Calculations on Rb$_{2}$SnBrI$_{3}$ [I4mm] with r²SCAN yield a harmonic mean of the directional hole effective masses of 0.136 m_e. Calculations on CuMnO$_{2}$ [P-1] with r²SCAN (remark: doubtful) yield a calculated E$_{gap}$ of 0.87 eV. With r²SCAN, we obtain for Ti8Ir3Cu5 [P4mm] an electronic DOS in a window of about ±0.4 eV centered on the Fermi energy of 0.835 states/eV per atom. Calculations on TaPt$_{2}$S$_{2}$Se$_{4}$ [P3m1] (+2% uniaxial strain along [11-20], other dimensions held) with HSE06+D3(BJ) yield a calculated E$_{gap}$ of 0.00 eV. With MACE-MPA-0 (machine-learned potential), we obtain for ordered Cs$_{1.5}$K$_{1.5}$P [R-3m] a C44 of 5.44 GPa and a Poisson's ratio (Voigt–Reuss–Hill average) of 0.371. Calculations on CoMn [P3m1] with PBEsol+SOC yield an electronic DOS in a window of about ±0.2 eV centered on the Fermi energy of 1.438 states/eV per atom, a largest atomic spin magnetic moment of 1.172 Bohr magnetons and a magnitude of the largest atomic orbital magnetic moment of 0.050 Bohr magnetons. With rVV10, we obtain for TiFe2Sn [P4/mmm] (on the lattice of TiFe2Al) a largest atomic spin magnetic moment of 0.000 Bohr magnetons. Calculations on Rh [Fm-3m] (+1% uniaxial strain along [110]) with GFN1-xTB (tight binding) yield an atomic volume of 14.3 Å3/atom. When unstrained Rh (Fm-3m) is measured, the volume is 13.75 Å³/atom (diffraction). With r²SCAN, we obtain for Ge$_{4}$SnSTe$_{4}$ [R-3m] (at 1 GPa) an atomic volume of 25.7 Å3/atom. With MEAM (force field), we obtain for MnFe$_{3}$Co$_{2}$Ni$_{2}$ [Amm2] an atomic volume of 11.5 Å3/atom. With HSE06, we obtain for MgB$_{2}$O$_{4}$ [I4/m] a calculated E$_{gap}$ of 6.58 eV. Calculations on W$_{2}$Co$_{2}$NiRh [C2] (+1.6% biaxial strain in the (001) plane) with PBEsol yield an electronic DOS in a window of about ±0.2 eV centered on the Fermi energy of 1.069 states/eV per atom, an E$_{strained}$ − E$_{unstrained}$ of 10.74 meV/atom and a mean in-plane normal stress in the tension-positive convention of 8.309 GPa. With r²SCAN, we obtain for ScVSb [I4/mmm] a bulk modulus B$_{0}$ of 109 GPa. With AM05, we obtain for Ag$_{6}$Si$_{2}$O$_{7}$ [P2/c] a calculated smallest valence-to-conduction band gap at the same k-point of 0.539 eV. With PBEsol, we obtain for CsBiSSe [R3m] (+0.8% biaxial strain in the (0001) plane) a CBM effective mass of 0.19 m_e. With PBEsol, we obtain for RuCo$_{3}$NiAg$_{3}$ [P1] (P1 order with 40% unlike pairs) an a of 4.843 angstrom, a unit-cell parameter b of 5.232 angstrom, a lattice constant c of 8.957 angstrom, a mass density of 10.38 g/cm³ and a ⟨d$_{NN}$⟩ of 2.473 angstrom. With r2SCAN+D3(BJ), we obtain for V$_{2}$SnPt$_{2}$Se$_{10}$ [Cm] a ΔH$_{f}$ of -0.58 eV/atom. Calculations on Zn$_{3}$CdGa$_{2}$N$_{2}$O$_{4}$ [P1] (+1.5% uniaxial strain along [100]) with HSE06 yield a calculated E$_{gap}$ of 2.13 eV. With LAK, we obtain for CsRb$_{2}$RhO$_{4}$ [I-4m2] a total magnetic moment per atom of 0.25 μB/atom. Calculations on Nb$_{2}$CoIrNi$_{8}$ [P-4m2] (-0.8% uniaxial strain along [100]) with PET-OMat-S (machine-learned potential) yield an atomic volume of 12.1 Å3/atom. With r2SCANh, we obtain for BiTaO$_{4}$ [Cmc2$_{1}$] a calculated E$_{gap}$ of 3.93 eV. Experiment gives BiTaO4 (phase not stated) a band gap of 2.6 eV. Calculations on NaCl-type KH with PET-OMat-S (machine-learned potential) yield an atomic volume of 23.2 Å3/atom. When KH (Fm-3m) is measured, the volume is 23.15 Å³/atom (diffraction). Calculations on C$_{7}$H$_{9}$NO$_{2}$Se [P1] (+1.2% uniaxial strain along [001]) with HSE06+D3 yield a calculated E$_{gap}$ of 5.22 eV. With r2SCAN+rVV10, we obtain for Lu$_{3}$ScSb$_{4}$ [Pm-3m] (+3% uniaxial strain along [111]) a uniaxial tensile stress (negative in compression) of 2.139 GPa.